Calculated properties

vdW-DF-C09 predicts that monoclinic ordered ReS1.5Se0.5 (Pm, monoclinic) has a density of states within about 0.2 eV of the Fermi energy of 0.279 states/eV per atom.

PBEsol gives cubic Br6 Cs2 Rb1 W1 (Fm-3m, cubic) a calculated VBM–CBM gap of 0.00 eV.

PBEsol gives orthorhombic Al6 In1 P7 (Imm2, orthorhombic) (remark: doubtful) a CBM effective mass of 0.34 m_0.

MACE-MPA-0+D3(BJ) (machine-learned potential) predicts that monoclinic ordered In0.25Ga0.75Sb (Pm, monoclinic) has a ΔE_f of -0.09 eV/atom.

LC-ωPBE gives LiNbPtCd (F-43m) (on the lattice of LiNbPtZn) a calculated minimum direct band gap of 5.595 eV.

SevenNet-0 (machine-learned potential) gives orthorhombic As2 Bi1 O8 Sc1 (Pnc2, orthorhombic) a ΔE_f of -1.74 eV/atom.

RPA@r2SCAN predicts that tetragonal Be1 Mg3 O1 P2 (P4/mmm, tetragonal) has a ΔE_f of -1.01 eV/atom.

LDA predicts that Sb2Se2Te (R3m) (+1% uniaxial strain along [0001], other dimensions held) has a calculated VBM–CBM gap of 0.34 eV.

PBEsol predicts that trigonal Cd1 Ir2 Sn2 (P-3m1, trigonal) ((0001)-plane biaxial strain: +1%) (remark: without LO-TO splitting) has a highest Γ-point phonon frequency of 200 cm⁻¹.

PBEsol predicts that Ba3TiSn2O9 (P-3m1) has a K_0 of 161 GPa.

LDA predicts that Sb2AsS2 (C2/m) (at 1 GPa) has a cell volume per atom of 22.4 Å^3/atom. In experiments on Sb2AsS2 (C2/m) at ambient pressure, the volume is 24.04 Å³/atom (diffraction).

PBEsol predicts that monoclinic H1 K1 Sn1 (P2_1/m, monoclinic) has a hole effective mass m_h* harmonically averaged over directions of 0.342 m_0, a Hill-averaged shear modulus G_H of 9.88 GPa, a Young's modulus (Voigt–Reuss–Hill average) of 24.60 GPa, a Poisson's ratio (Hill) of 0.245 and a polycrystalline longitudinal elastic wave velocity v_l of 2.962 km/s.

r2SCAN gives orthorhombic Ba1 Cu1 Se3 Y1 (Cmcm, orthorhombic) ((001)-plane biaxial strain: -1%) a ΔE vs. the undeformed cell of 1.872 meV/atom and a ⟨σ_∥⟩ (tension positive) of -1.175 GPa.

r2SCAN gives loellingite FeAs2 a calculated VBM–CBM gap of 0.51 eV. Experimentally, it has a band gap of 0.2 eV (marcasite/loellingite type, 300 to 550 K, thermal gap, from slope Eg/2kT, resistivity vs temperature).

PET-OMat-S (machine-learned potential) gives orthorhombic Ag1 Ru3 Ti4 (Pmmm, orthorhombic) a cell volume per atom of 15.2 Å^3/atom.

PET-OMat-S (machine-learned potential) predicts that orthorhombic C1 Hf1 N1 Ti2 (Imm2, orthorhombic) has a cell volume per atom of 12.9 Å^3/atom.

PET-OMat-S (machine-learned potential) gives tetragonal Au1 Cu1 Ga4 (P4/mmm, tetragonal) (remark: without LO-TO splitting) a highest Γ-point phonon frequency of 200 cm⁻¹.

LAK gives tetragonal Ba4 In1 Mg1 (P4/mmm, tetragonal) (remark: doubtful) a density of states within about 0.2 eV of the Fermi energy of 0.778 states/eV per atom.

HSE06 gives rhombohedral Al2 Ga3 N1 P4 (R3m, rhombohedral) a cell volume per atom of 18.6 Å^3/atom.

HSE06 gives ScTaO4 (C2/c) (-2.4% biaxial strain in the (001) plane) a maximum distance from Sc to its first-shell neighbors of 2.344 Å and an out-of-plane strain ε_⊥ for the (001) orientation of 2.301 %.

r2SCAN predicts that tetragonal Fe1 Ge1 La3 (P4mm, tetragonal) has a mass per unit volume of 6.614 g/cm3, a lattice parameter along the a axis of 5.174 Å, a c lattice constant of 5.112 Å and an average distance from the Ge site to its 12 nearest neighbors of 3.645 Å.

MACE-MPA-0 (machine-learned potential) predicts that monoclinic ordered Ge0.5Sn0.5S0.5Se0.5 (Cm, monoclinic) has a cell volume per atom of 26.2 Å^3/atom.

PBEsol gives monoclinic N2 Na2 Si1 (C2/m, monoclinic) (remark: doubtful: it relaxed to a cell whose proportions differ from the given one's by over 8%; without LO-TO splitting) a highest Γ-point phonon frequency of 1239 cm⁻¹.

PBEsol predicts that cubic Ag1 In1 Mg1 Pd1 (F-43m, cubic) has a wavenumber of the lowest-lying optical phonon at the Brillouin zone centre (negative if imaginary) of 94.00 cm⁻¹, an e-ph coupling constant of 0.328 and an electron mean free path at 300 K of 16.09 nm.